Calculated properties

AM05 gives SrInAl2As (space group P3m1) a density of states within about 0.2 eV of the Fermi level of 0.405 states/eV per atom. MACE-MPA-0 (machine-learned potential) gives Ba₃Ti₂SnO₉ (space group #65) a volume of 13.6 Å³/atom. PBE gives tantalum pentoxide (space group #8) (under uniaxial strain of +1.6% in the [001] direction) a hole mass (harmonic mean over directions) of 2.282 m_e, an energy relative to the unstrained cell of 2.741 meV/atom and a uniaxial stress, positive in tension of 4.384 GPa. PBEsol predicts that BaNiS₂ (space group #129) (under uniaxial strain of +2% in the [110] direction) has a lattice constant a of 4.374 Å, a lattice constant c of 8.733 Å, a density of 5.173 g/cm³, a mean distance to the nearest neighbour of 2.476 Å, a shortest distance from Ba to its first shell of neighbours of 3.079 Å and a longest distance from Ba to its first shell of neighbours of 3.646 Å. Experimentally, unstrained BaNiS2 (P4/nmm) has a = 4.43, c = 8.893 Å (diffraction). Experimentally, unstrained BaNiS2 (tetragonal, P4/nmm) has a density of 4.93 g/cm³ (single crystal, from cell volume, X-ray). PBE+D3(BJ) predicts that PbSi₄C₇ (space group #174) (pressurized to 2 GPa) has a change in volume of -4.226 %. r2SCAN predicts that LiNi2Sn (space group Fm-3m) (-1% biaxial strain in the (110) plane) has a density of states within about 0.2 eV of the Fermi level of 0.589 states/eV per atom, a mean Fermi velocity of 5.492 10⁵ m/s, an energy relative to the unstrained cell of 1.825 meV/atom and a mean in-plane stress, positive in tension of -2.248 GPa. PET-OMat-S (machine-learned potential) predicts that LiLaPbP₂ (space group #47) has a volume of 22.2 Å³/atom. PBEsol predicts that iron palladium (space group #166) (pressurized to 3 GPa) has a volume of 13.1 Å³/atom. LDA gives ZrPCl (space group P3m1) a bulk modulus of 36 GPa. MACE-MPA-0 (machine-learned potential) gives RhNiAl₂ (space group #123) (pressurized to 3 GPa) (remark: without LO-TO splitting) a highest zone-center phonon of 381 cm-1. PBE+U gives K₂CoZn₂O₄ (space group #15) a volume of 15.2 Å³/atom. PBEsol gives Si2CGe (space group P3m1) (+2.4% uniaxial strain along [11-20], other dimensions held) a calculated band gap of 0.00 eV. PBEsol predicts that CdF2 (space group P42/mnm) (+2.4% biaxial strain in the (001) plane) has a strain normal to the (001) plane of -2.277 %. RPBE gives zinc-blende SnGe ((001)-plane biaxial strain: +3%, cell clamped out of plane) (remark: without LO-TO splitting) a highest zone-center phonon of 196 cm-1. rev-vdW-DF2 predicts that SnGe₂Sb₂Se₆ (space group #160) has a volume of 26.0 Å³/atom. PBE predicts that HfCo₃B₄ (space group #176) has a magnetic moment of 0.00 μB/atom. LDA gives a 2D form of NbReS₄ an electron affinity of 4.60 eV. PBE predicts that Be (space group P63/mmc) (+0.8% biaxial strain in the (0001) plane) (remark: doubtful) has a lowest optical phonon at the zone centre (negative if imaginary) of 492.8 cm⁻¹. revTPSS predicts that a 2D form of Hf₂Se₃S (+1.6% uniaxial strain along the shortest lattice vector, other dimensions fixed) has an electron affinity of 5.05 eV. PBE+D3(BJ) predicts that Se (space group P3121) (-1% uniaxial strain along [0001]) has a volume of 24.2 Å³/atom. In experiments on unstrained Se (P3121), the volume is 26.10 Å³/atom (diffraction). MACE-MPA-0+D3(BJ) (machine-learned potential) predicts that Sc₃In₂N₅ (space group #139) has a volume of 11.8 Å³/atom. PBEsol predicts that zinc-blende aluminum nitride (+0.75% biaxial strain parallel to (111)) (remark: without LO-TO splitting) has a highest zone-center phonon of 645 cm-1. When AlN (F-43m) is measured, the highest zone-centre phonon is 646 cm⁻¹ (film, infrared spectroscopic ellipsometry). r2SCAN+SOC gives Hf₃W₅N₈ (space group #25) (remark: doubtful: it includes the strain energy of another functional's geometry) a formation energy of -0.76 eV/atom. PBEsol gives PdNiSi₂ (space group #25) (under uniaxial strain of -0.75% in the [001] direction) a lattice constant a of 3.172 Å, a lattice constant b of 3.305 Å, a lattice constant c of 14.50 Å, a density of 7.250 g/cm³, a mean distance to the nearest neighbour of 2.331 Å and a shortest distance from Pd to its first shell of neighbours of 2.388 Å. PBEsol gives Ca3AsSb (space group Pm-3m) (+1.2% uniaxial strain along [110]) a volume of 32.1 Å³/atom. PBE predicts that Cd2HgTe3 (space group Imm2) has a formation energy of -0.36 eV/atom. WC gives β-quartz silica a formation energy of -2.76 eV/atom. As measured, SiO2 (α-tridymite) has a formation enthalpy of -909 kJ/mol, or -3.14 eV/atom. PBE gives CaIrO3 (space group I4/mcm) a volume of 12.0 Å³/atom. When CaIrO3 (Cmcm) is measured, the volume is 11.34 Å³/atom (diffraction). PBE gives InAl₃As₄ (space group #160) (-1.6% biaxial strain parallel to (0001)) an electron effective mass of 0.08 m_e. PBE predicts that cubic perovskite SrNbO3 (space group Pm-3m) has a volume of 13.4 Å³/atom. When SrNbO3 (Pnma) is measured, the volume is 13.07 Å³/atom (diffraction). PBE predicts that HfZrTi2O8 (space group C222) (+3% biaxial strain in the (001) plane) has a volume of 13.3 Å³/atom. HSE06@PBE gives In2Au2O3S3 (space group C2) (+1% biaxial strain in the (100) plane) a calculated band gap of 0.90 eV.